Computed values

Calculations on SrIrNiZn [R3m] with GGA-PBEsol yield a lowest optical phonon at the zone centre (negative if imaginary) of 71.19 cm⁻¹, a resistivity from phonons at 300 K (in the basal plane) of 17.54 μΩ cm, a resistivity from phonons at 300 K (along c) of 48.36 μΩ cm, an electron-phonon coupling constant λ of 0.254 and an electrons' mean free path at 300 K of 9.392 nm.
With DD-RSH-CAM+SOC, we obtain for Y$_2$BiSbSe$_6$ [Pm] (at the lattice parameters of Y$_2$BiSbS$_6$) a theoretical band gap of 0.78 eV.
Calculations on AlGaP2O8 [C2] with PBE0 yield a lowest optical phonon at the zone centre (negative if imaginary) of 41.08 cm⁻¹.
Calculations on LiBSe2 [I-42d] with r2SCAN+D3(BJ)-ATM (remark: without LO-TO splitting) yield a top optical phonon of 613 cm⁻¹.
With HSE, we obtain for HfTa2Zr3N6 [P-6m2] (on the lattice of HfTa2Nb3N6) a theoretical band gap of 0.00 eV.
With MACE-MPA-0 (machine-learned potential), we obtain for NaBaLaCl$_6$ [P3] an energy of formation of -2.46 eV per atom.
Calculations on Cr$_2$AlB$_2$ MAB phase with PBEsol+DMFT yield a largest lasting moment of a d shell in the paramagnet of 0.242 μB, a largest instantaneous moment of a d shell of 1.883 μB and a mass enhancement of the quasiparticles of 1.292.
Calculations on Ti$_2$AgGa [Fm-3m] with GGA-PBEsol yield a volume of 16.1 Å³ per atom.
Calculations on Zr$_2$OS [P6$_3$/mmc] with GGA-PBEsol yield an elastic constant C33 of 284.8 GPa, an elastic constant C44 of 136.1 GPa, a Poisson's ratio (Hill average) of 0.293, a longitudinal speed of sound in a polycrystal of 6.707 km/s, a transverse speed of sound in a polycrystal of 3.631 km/s and an elastic Debye temperature of 497.7 K.
Calculations on PtGe$_3$Se$_4$Te$_4$ [Cm] with r2SCAN-L yield a density of states within about 0.4 eV of the Fermi level of 0.533 states/eV per atom.
Calculations on AgAl$_7$ [Cmmm] with r²SCAN yield a lattice constant a of 5.665 Å, a lattice constant b of 8.041 Å, a lattice constant c of 5.665 Å, a density of 3.819 g/cm³ and a mean distance to the nearest neighbour of 2.818 Å.
Calculations on Ba$_2$V$_3$O$_9$ [P2$_1$] (+1.5% uniaxial strain parallel to [001]) with r²SCAN yield a net moment of 0.07 μB per atom.
With MS-B86bl, we obtain for PtIrNi$_2$Al$_4$ [Pmm2] a volume of 13.0 Å³ per atom.
With vdW-DF3-opt1, we obtain for Rb$_2$ScGaBr$_6$ [R-3] (remark: doubtful) a mean electron mass of 0.98 electron masses.
With GGA-PBEsol, we obtain for NaYOsH$_6$ [F-43m] (under 12 GPa pressure) a static permittivity of 10.2.
Calculations on AlB2N3 [Cm] (at 12 GPa) with DFT-LDA yield a volume of 7.9 Å³ per atom.
Calculations on YCu$_2$Sn [Fm-3m] with AM05 yield an energy of formation of -0.39 eV per atom.
Calculations on SrHN [Cmcm] with PET-MAD-S 1.6 (machine-learned potential) yield a lowest optical phonon at the zone centre (negative if imaginary) of 112.2 cm⁻¹.
Calculations on Nb4CuAl [I422] with HSE yield a theoretical band gap of 0.00 eV.
Calculations on Ba$_2$RuH$_6$ [Fm-3m] with optB88-vdW yield a hole mass (harmonic mean over directions) of 5.234 m_e.
With PET-OMat-S (machine-learned potential), we obtain for TiNbGaC [P-6m2] a lowest optical phonon at the zone centre (negative if imaginary) of 84.76 cm⁻¹.
With vdW-DF-cx, we obtain for Zr6PdIn [Pm-3] a density of states within about 0.2 eV of the Fermi level of 1.157 states/eV per atom.
Calculations on YLiSTe [R-3m] with PET-OMAD-S (machine-learned potential) yield an elastic constant C44 of 25.41 GPa, a Poisson's ratio (Hill average) of 0.322, a longitudinal speed of sound in a polycrystal of 4.092 km/s, a transverse speed of sound in a polycrystal of 2.095 km/s and an elastic Debye temperature of 241.6 K.
Calculations on ordered Zr$_{0.5}$Ti$_{0.5}$O [P321] with AM05 yield a density of states within about 0.4 eV of the Fermi level of 0.221 states/eV per atom and an energy of mixing from TiO and ZrO in the P-62m structure of 37.60 meV/atom.
With HSE, we obtain for Cd$_2$OSe [P3m1] (under 1 GPa pressure) (remark: without LO-TO splitting) a top optical phonon of 421 cm⁻¹.
With SevenNet-0 (machine-learned potential), we obtain for Hf3TaN3 [R3m] a volume of 13.1 Å³ per atom.
Calculations on Zn4SeS2Te [Cm] (+3.6% uniaxial strain along [100]) with PET-OMat-S (machine-learned potential) yield a lowest optical phonon at the zone centre (negative if imaginary) of 46.95 cm⁻¹.
Calculations on Ga$_2$Al$_2$N$_3$P [Cmm2] with vdW-DF-cx yield a theoretical band gap of 0.23 eV.
Calculations on SrThBr6 [C2/m] with DD-RSH-CAM yield a theoretical smallest direct gap of 6.588 eV.
With PBEsol+SOC, we obtain for spinel MgV2O4 [Fd-3m] (+2% biaxial strain in the (001) plane) (remark: not the ground state) a density of states within about 0.4 eV of the Fermi level of 0.615 states/eV per atom, a largest spin moment on one atom of 1.768 μB and a largest orbital moment on one atom, in size of 0.041 μB. Measurements on MgV2O4 (Fd-3m) find an ordered moment of 0.47 μB (for V, the component along c, at a low temperature, by neutron diffraction, on a single crystal).
With HSE, we obtain for Sr$_3$PbO$_4$ [Amm2] ((100)-plane biaxial strain: +4.5%) a theoretical smallest direct gap of 2.857 eV.
With r²SCAN, we obtain for V$_3$W [Cmcm] a lattice constant a of 6.052 Å, a lattice constant b of 8.545 Å, a lattice constant c of 4.295 Å, a density of 10.07 g/cm³ and a mean distance to the nearest neighbour of 2.589 Å.